Crystal & Symmetry & Case & Method & Remark & Result & measured \\
\hline
MnPt3O8 & R-3m & sheet, 2 layers & rVV10 & not the ground state & largest on-site spin moment 2.813 Bohr magnetons & - \\
triclinic MnBi$_2$Te$_4$ & P$\bar{1}$ & - & r²SCAN+rVV10 & not the ground state & largest on-site spin moment 4.553 Bohr magnetons & MnBi2Te4 (R-3m): ordered moment 4.04 μB (for Mn, 10 K, neutron powder diffraction) \\
rhombohedral Gd$_6$BiO$_{12}$ & R$\bar{3}$ & - & HISS & - & largest on-site spin moment 6.908 Bohr magnetons & - \\
tetragonal Rb$_2$NaMnF$_6$ (100) & I4/mmm & t$_{film}$ = 11.7 Å & PBEsol & - & largest on-site spin moment 3.328 Bohr magnetons & - \\
orthorhombic perovskite SmRhO$_3$ & - & - & HSE06 & - & largest on-site spin moment 4.878 Bohr magnetons & - \\
tetragonal TaRuO$_4$ (110) & I4$_1$md & t$_{film}$ = 9.6 Å & r2SCAN & - & largest on-site spin moment 0.776 Bohr magnetons & - \\
ilmenite nickel titanate & - & - & r²SCAN+rVV10 & not the ground state & largest on-site spin moment 1.668 Bohr magnetons & ordered moment 2.2 μB (trigonal, for Ni, 4.2 K) \\
orthorhombic GdCrO$_3$ (gadolinium chromite) & Pnma & - & r2SCAN & not the ground state & largest on-site spin moment 6.930 Bohr magnetons & - \\
rhombohedral LaFe$_3$B$_4$O$_{12}$ & R32 & - & r²SCAN+rVV10 & not the ground state & largest on-site spin moment 4.192 Bohr magnetons & - \\
orthorhombic Mg$_2$VO$_3$ & Immm & - & PBEsol & - & largest on-site spin moment 2.059 Bohr magnetons & - \\
monoclinic KFeAgF$_6$ & C2 & - & r2SCAN & - & largest on-site spin moment 4.068 Bohr magnetons & - \\
rhombohedral AgCuF$_6$ & R$\bar{3}$ & cadmium incorporated on the copper sublattice (CdCu), site fraction 1/4 & r2SCAN & doubtful & largest on-site spin moment 1.024 Bohr magnetons & - \\
rhombohedral InNiO$_3$ (11$\bar{2}$0) & R3c & t$_{film}$ = 5.2 Å & r²SCAN+rVV10 & - & largest on-site spin moment 0.899 Bohr magnetons & - \\
BaMnS2O8 & R-3 & neutral Mn interstitial, 36-atom cell & PBEsol & - & largest on-site spin moment 4.339 Bohr magnetons & - \\
monoclinic FePO$_4$ (iron phosphate) & C2 & - & PBEsol & - & largest on-site spin moment 3.725 Bohr magnetons & FePO4 (Pnma): ordered moment 4.15 μB (for Fe, at 2 K, by neutron diffraction, on a powder) \\
orthorhombic SmOF (samarium oxyfluoride) & Pnma & (010) slab, t$_{film}$ = 3.7 Å & PBEsol & - & largest on-site spin moment 4.907 Bohr magnetons & - \\
CeAg2In & Fm-3m & - & PBEsol & - & largest on-site spin moment 0.472 Bohr magnetons; DOS within ~0.4 eV of E$_F$ 2.338 states/eV per atom; spin polarization near E$_F$ 51.16 % & ordered moment 0.97 μB (L21 type (Heusler), for Ce, 2.2 K, neutron diffraction) \\
pseudo-hollandite TlCr$_5$Se$_8$ & - & - & r2SCAN & - & largest on-site spin moment 3.069 Bohr magnetons & - \\
monoclinic Cu2SiS3 & Cc & Mo substituting for Si, 1 in 6 & r2SCAN & doubtful & largest on-site spin moment 1.192 Bohr magnetons & - \\
monoclinic GaAlCl$_4$ (gallium(I) tetrachloroaluminate) & P2$_1$/c & sulfur incorporated on the chlorine sublattice (SCl) (site 2 of 4), site fraction 1/16 & r²SCAN+rVV10 & doubtful: the result may have an error that comes from the set-up or the analysis & largest on-site spin moment 0.273 Bohr magnetons & - \\
trigonal Li$_2$RuBr$_6$ & P$\bar{3}$1m & - & HSE06+D3(BJ) & - & largest on-site spin moment 1.617 Bohr magnetons & - \\
monoclinic Al$_3$VO$_6$ & Cm & - & PBEsol & - & largest on-site spin moment 1.826 Bohr magnetons & - \\
trigonal KCrS$_2$ (potassium chromium disulfide) & P$\bar{3}$m1 & (11$\bar{2}$0) slab, t$_{film}$ = 3.6 Å & HSEsol & - & largest on-site spin moment 3.102 Bohr magnetons & - \\
cubic CmO & Fm$\bar{3}$m & - & HSE06 & not the ground state & largest on-site spin moment 6.489 Bohr magnetons & - \\
monoclinic CrClBr$_2$ & C2/m & - & r²SCAN+rVV10+SOC & - & largest on-site spin moment 3.016 Bohr magnetons; largest absolute orbital contribution to an atom's magnetic moment 0.005 Bohr magnetons & - \\
orthorhombic CrAsSe & Pca2$_1$ & - & PBEsol+U & - & largest on-site spin moment 3.274 Bohr magnetons & - \\
MgCu2O4 & Imma & - & HSE06 & - & largest on-site spin moment 0.793 Bohr magnetons & - \\
CoAl & P3m1 & (11-20) surface, 5.3 Å film & PBEsol & - & largest on-site spin moment 1.549 Bohr magnetons & - \\
CuC$_4$N$_2$H$_4$Cl$_2$ & - & two-dimensional (2D) nanosheet & r2SCAN & - & largest on-site spin moment 0.610 Bohr magnetons & - \\
monoclinic Y$_2$MnNiO$_6$ & C2/m & - & PBEsol & - & largest on-site spin moment 2.647 Bohr magnetons & Y2MnNiO6 (P21/c): ordered moment 3.12 μB (for Mn, 10 K, neutron powder diffraction) \\
monoclinic In$_2$V$_2$O$_7$ & C2/m & - & PBEsol & - & largest on-site spin moment 0.767 Bohr magnetons & - \\
trigonal MnS$_2$ (manganese disulfide) & P$\bar{3}$m1 & two-dimensional (2D) nanosheet, 2L & r²SCAN+rVV10 & - & largest on-site spin moment 3.106 Bohr magnetons; μ$_{orb}$ of the most magnetic element -0.001 Bohr magnetons & - \\